Simulation summary

FeB-type hafnium monosilicide(001) surface, 13.1 Å slab | PBE | DOS near EF (about ±0.2 eV) 0.605 states/eV per atom
L12 AlCu₃ in Pm3̄m | PBEsol (remark: doubtful: it includes the strain energy of another functional's geometry) | formation enthalpy -0.2 eV per atom [experiment: AlCu3 (phase not stated): formation enthalpy = -16.8 kcal/mol (298 K)]
lithium cobalt arsenide LiCoAs in P4/nmm, (001)-oriented surface, 12.3 Å slab | WC | DOS near EF (about ±0.2 eV) 0.792 states/eV per atom
Hf3ZrN4 in R-3m | PET-MAD-S 1.6 (machine-learned potential) | wavenumber of the lowest-lying optical phonon at the Brillouin zone centre (negative if imaginary) 89.53 cm⁻¹
face-centered cubic gold(111) surface, 18.8 Å slab | r²SCAN | WF 5.3 eV [experiment: work function = 5.31 eV (fcc, (111) face)]
tin diselenide in Fd3̄m | PET-OMat-S (machine-learned potential) | formation enthalpy -0.3 eV per atom [experiment: SnSe2 (P-3m1): formation enthalpy = -125 kJ/mol (298 K)]
hafnium zirconium titanium oxide HfZr₂TiO₈ in Pm, Bi substituting for Ti (Bi_Ti), 1-in-4 replacement | vdW-DF-C09 (remark: doubtful) | net spin magnetization integrated over the cell 0.330 μB | largest single-site spin moment (m_max) 0.061 μB
TiSnSe4 in P2/m, sheet, 2 layers | PBE | WF 5.7 eV
WAl4 in P1, Si substituting for Al (site 7 of 7), 1 in 24 | PBE | unit-cell edge length a 5.231 Å | lattice constant b 5.265 Å | lattice parameter c 9.296 Å | average bond length at the dopant site (11 nearest neighbors) 2.775 Å | atomic volume change ΔΩ/Ω0 -0.519 %
TiSiC₂(112̄0) surface in R3m, 9.5 Å slab | PBE | EA 3.5 eV
zinc-blende gallium antimonide(110) surface, 8.6 Å slab | PBE | calculated E_gap 0.6 eV [experiment: bulk GaSb (F-43m): band gap = 0.8 eV (80 K, optical absorption edge)]
Ga₃Al₂P₄As(010) surface in Cm, 5.8 Å slab | HSE06@PBE | EA 4.8 eV
manganese iron titanium oxide MnFeTi₂O₆ in R3, Sn substituting for Ti (Sn_Ti) (site 2 of 2), 1-in-8 replacement | PBEsol (remark: not the ground state) | unit-cell edge length a 5.104 Å | lattice parameter c 13.93 Å | average bond length at the dopant site (6 nearest neighbors) 2.078 Å | atomic volume change ΔΩ/Ω0 1.854 %
Ti₄HfRuC₂N₄ in C2 | PBEsol (remark: doubtful: it relaxed to a cell whose proportions differ from the given one's by over 8%) | DOS near EF (about ±0.4 eV) 0.510 states/eV per atom | ΔE_mix vs. Imm2 Ti₂HfCN₂ and Imm2 Ti₂RuCN₂ 42.97 meV/atom
NbRu2Al in Fm-3m, Hg substituting for Al, 1 in 8 | optB88-vdW (remark: doubtful: it includes the strain energy of another functional's geometry) | substitution energy 3.0 eV
Ni3S4 in Fd-3m, Ga substituting for Ni (6-fold site), 16.7% Ga | PBE | unit-cell edge length a 9.587 Å | average bond length at the dopant site (6 nearest neighbors) 2.409 Å | atomic volume change ΔΩ/Ω0 4.156 %
Mn2Fe3 in C2/m, (001) surface, 4.4 Å film | PBEsol | γ_surf 3.1 J/m²
GeSc2SeTe3 in Imm2 | HSE06 | calculated smallest valence-to-conduction band gap at the same k-point 1.050 eV
argutite (germanium dioxide) | PBE | unit-cell edge length a 4.488 Å | lattice parameter c 2.911 Å [experiment: a = 4.394, c = 2.852 Å (rutile)]
magnesium mercury zinc sulfide MgHg₂Zn₃S₆ in Cm | HSE06@PBE | calculated largest gap near EF 2.038 eV | calculated highest occupied to lowest unoccupied eigenvalue gap 2.038 eV
ZrSnS₂Se₂ in P2/m, As substituting for Se (As_Se), 1-in-8 replacement | LDA | DOS near EF (about ±0.4 eV) 0.236 states/eV per atom
In3P2As in I-4m2, (100) surface, 6.4 Å film | PBEsol+D3 | ionisation energy 5.1 eV
lanthanum manganese silicide LaMnSi in P4/nmm, (100)-oriented surface, 10.0 Å slab | PBEsol | mean nearest-neighbour distance 2.495 Å | extent of the slab's atomic coordinates along the surface normal 8.269 Å | separation of the closest pair of atoms 2.305 Å
tungsten molybdenum nitride W₂MoN₃ in P6̄m2, neutral antisite W on the Mo sublattice (W_Mo), 24-site supercell, all Δμ = 0 relative to the elemental phases | PBEsol | E_f 0.5 eV